Crystal  Symmetry  System  experiment  Functional  Remark  Result
In₃Al₂As₄Sb  Imm2  -  -  DFT (PBEsol)  -  transverse sound velocity vt of the polycrystalline aggregate 2.403 km/s; Debye temperature from elastic constants 265.6 K
ScPd2Ga  P63/mmc  -  -  r2SCAN+D3(BJ)  -  formation energy per atom -0.88 eV/atom
Tl₃TiOF₅  P1  Nb(Ti) defect, 1 in 4  -  DFT (PBEsol)  doubtful: two programs disagree under PBEsol  maximum site-projected spin moment 0.350 Bohr magnetons
Mn₂AgAl₃  P4/mmm  -  -  DFT (PBEsol)  -  bulk modulus 129 GPa
Ag₄ZnIn₂  C2/m  (100) surface plane, 17.4 Å film  -  r2SCAN+D3(BJ)-ATM  doubtful  work function Φ 3.98 eV
RhCo2Al3  P4/mmm  -  -  DFT (PBEsol)  -  a-axis lattice constant 2.883 Å; unit-cell parameter c 8.597 Å; ρ 7.014 g/cc; average nearest-neighbor distance ⟨dNN⟩ 2.476 Å; shortest interatomic distance d_min 2.459 Å
Ru2CoNi3  P3m1  (11-20) surface, 3.9 Å film  -  PET-OMat-S (machine-learned potential)  -  surface energy 2.51 J/m^2
A15 Nb₃Ge  Pm3̄n  -  band gap 0 eV (a metal, no gap)  MS2  -  calculated energy band gap 0.00 eV
CoCu₇  P2/m  Au(Cu) defect (site 4 of 5), 1 in 28  -  vdW-DF-cx  -  density of electronic states g(E) within roughly 0.4 eV on either side of the Fermi level 0.573 states/eV per atom; electron spin polarization in an energy window around EF -44.18 %; net magnetic moment of the simulation cell (spin only) 5.332 Bohr magnetons; maximum site-projected spin moment 1.345 Bohr magnetons
Nb4NiPt  P2/m  -  -  optPBE-vdW  -  density of electronic states g(E) within roughly 0.4 eV on either side of the Fermi level 0.844 states/eV per atom; mixing energy relative to Nb₂Pt and Nb₂Ni in the Fmmm structure -10.75 meV/atom
LaRuZn  -  (101̄0)-oriented slab, about 12 Å thick (on the ordered crystal's own axes), with Nd for the outermost La  -  DFT (PBEsol)  -  calculated energy band gap 0.00 eV
AgAl  R-3m  -  -  hybrid DFT (HSE06)  -  density of electronic states g(E) within roughly 0.4 eV on either side of the Fermi level 0.231 states/eV per atom
LuNi  Pnma  (010) surface plane, 4.0 Å film  -  hybrid DFT (HSE06)  -  density of electronic states g(E) within roughly 0.2 eV on either side of the Fermi level 0.300 states/eV per atom
SiO2  P6322  Cr substituting for Si, 1 in 12  -  hybrid DFT (HSE06)  -  energy of substitution 3.92 eV
SiC₂N₄  Pn3̄m  Cu(Si) defect, 1 in 4  -  DFT-LDA  doubtful: it includes the strain energy of another functional's geometry  energy of substitution 7.71 eV
Cr₈Co  I4/mmm  -  -  DFT (PBEsol)  -  calculated energy band gap 0.00 eV
Hf₂CrIn  P4/mmm  Oᵢ⁰ defect, 32-atom cell, from the pure elements  -  SCAN  doubtful: it includes the strain energy of another functional's geometry  ΔEf -2.37 eV
MoMn2B4  Immm  (100) surface, 6.0 Å film  -  PBEsol+DMFT  -  maximum long-time d-shell magnetic moment in the paramagnetic phase 2.817 Bohr magnetons; maximum short-time (τ = 0) d-shell moment 3.135 Bohr magnetons
CdGeO₃  C2/c  (001) surface plane, 5.3 Å film  -  DFT-LDA  -  E_vac − E_VBM 6.33 eV
GaAl2P2Sb  Cm  (010) surface, 4.0 Å film  -  HSE12s+SOC  -  calculated Eg (direct) 2.552 eV
Ga3As2Sb  P31m  (10-10) surface, 6.2 Å film  -  hybrid DFT (HSE06)  -  E_vac − E_VBM 5.60 eV
TiAl2  C2/m  Cd substituting for Ti, 1 in 18  -  hybrid DFT (HSE06)  -  energy of substitution 2.54 eV
NbWMo₂C₂  P2₁  (001) surface plane, 12.1 Å film  -  SOGGA  doubtful: it includes the strain energy of another functional's geometry  surface energy 3.68 J/m^2
Zr₂InN  Cmcm  (001) surface plane, 9.2 Å film  -  hybrid DFT (HSE06)  -  density of electronic states g(E) within roughly 0.2 eV on either side of the Fermi level 0.378 states/eV per atom